Simulation summary

With DFT-LDA, we obtain for Cd5S4Se in R3m a calculated direct band gap of 0.757 eV.

Calculations on rock-salt MgS in Fm-3m (under 5 GPa pressure) with GW (G0W0 from PBE) yield a calculated direct band gap of 5.545 eV.

Calculations on Li2ZrWO6 in P4/m with PBE+U yield a calculated direct band gap of 2.258 eV.

In the lab, Ga3AlN4 (alloy, P63mc) shows a band gap of 3.95 eV (film, 106 nm, 300 K, spectroscopic ellipsometry). With DFT (PBE), we obtain for Ga3AlN4 in P3m1 (uniaxial strain ε = -1% along [0001]) a calculated direct band gap of 2.226 eV.